Simulation summary

In2Te5(I) in Cc by rVV10 → average volume per atom 36.0 Å^3/atom [lab value: In2Te5 (C2/c): volume 35.19 Å³/atom (diffraction)]
Cs1 Hg1 Na1 O2 in I4mm by HSE06 → average volume per atom 24.8 Å^3/atom